NbS in P6̄m2, hexagonal by DFT (r2SCAN) → compression modulus 189 GPa
V₂W₂Os in I4/mmm, tetragonal by DFT (PBEsol) → compression modulus 297 GPa
Hf₂RuZn in Fm3̄m, cubic by DFT (r2SCAN) → compression modulus 162 GPa
V₅CuB₆ in Amm2, orthorhombic by DFT (r2SCAN) → compression modulus 267 GPa
Y₄HfC₉ in I4/mmm, tetragonal by DFT (r2SCAN) → compression modulus 136 GPa
rutile SnO₂ in P4₂/mnm, tetragonal by DFT (r2SCAN) → compression modulus 207 GPa; vs experimental value: bulk modulus = 203 GPa (polycrystal, ultrasonic)
ordered Mg₀.₅Hg₀.₅Te in I4̄2d, tetragonal by r²SCAN+rVV10 → compression modulus 41 GPa
Nb2CuSi2 in Immm by DFT (r2SCAN) → compression modulus 198 GPa
La₂CBr in R3̄m, rhombohedral by r²SCAN+rVV10 → compression modulus 67 GPa
Zr₃Ta₂SiB₈ in P6̄m2, hexagonal by DFT (r2SCAN) → compression modulus 247 GPa
CaHfN2 in R-3m by DFT (PBEsol) → compression modulus 180 GPa
Ti₂WCo in P4/mmm, tetragonal by DFT (r2SCAN) → compression modulus 177 GPa
ThHf₆ZrO₁₆ in P4̄2m, tetragonal by DFT (r2SCAN) → compression modulus 180 GPa
InSeS in P2₁/c, monoclinic by r²SCAN+rVV10 → compression modulus 36 GPa
BeGa₂SiAs₄ in I4̄, tetragonal by DFT (r2SCAN) → compression modulus 78 GPa
Cd₃GeO₅ in P2₁, monoclinic by DFT (r2SCAN) → compression modulus 121 GPa
BiInHf₂O₈ in P2, monoclinic by DFT (r2SCAN) → compression modulus 153 GPa
LaYScAlO6 in P21 by DFT (r2SCAN) → compression modulus 187 GPa
Sr₂Cd₂SbAsF₂ in Pmma, orthorhombic by r²SCAN+rVV10 → compression modulus 52 GPa
Ti2GaN in R-3m by DFT (r2SCAN) → compression modulus 168 GPa; vs experimental value: Ti2GaN (hexagonal, P63/mmc): bulk modulus = 189 GPa (fit to compression data up to about 50 GPa)
hexagonal Laves phase WBe₂ by DFT (r2SCAN) → compression modulus 227 GPa
Lu₄Nb₅Mo₃Ga₆C₆ in Cm, monoclinic by DFT (PBEsol) → compression modulus 154 GPa
Ti₉C₇ in P3̄1m, trigonal by DFT (r2SCAN) → compression modulus 203 GPa
kesterite-type Cu₂ZnSnS₄ by DFT (r2SCAN) → compression modulus 77 GPa; vs experimental value: bulk modulus = 74 GPa (ordered kesterite, 300 K, high-pressure powder XRD)